First-principles data

Au1 Li1 Sb1 (space group P4/nmm, no. 129), -3% equibiaxial strain in (100) by BLYP → atomic volume 24.1 Å3/atom
Al4 Cu15 (space group P4/mmm, no. 123), -3% equibiaxial strain in (001) by r²SCAN → atomic volume 12.0 Å3/atom
O6 Re1 W1 (space group Cmmm, no. 65) by GGA-PBEsol → atomic volume 14.9 Å3/atom
HfNbAlC (space group P-3m1), +3% uniaxial strain along [0001] by r²SCAN → atomic volume 15.8 Å3/atom
InBC (space group P-6m2) by GGA-PBEsol → atomic volume 11.9 Å3/atom
Ruddlesden-Popper Sr2HfO4 by SCAN → atomic volume 15.0 Å3/atom
Mg1 O2 Zn1 (space group P4/mmm, no. 123) by WC → atomic volume 9.6 Å3/atom
B-type scandium oxide, +1.5% [001] uniaxial strain by MACE-MPA-0 (machine-learned potential) → atomic volume 11.5 Å3/atom [measured: unstrained Sc2O3 (Ia-3): volume = 11.89 Å³/atom (296 K, diffraction)]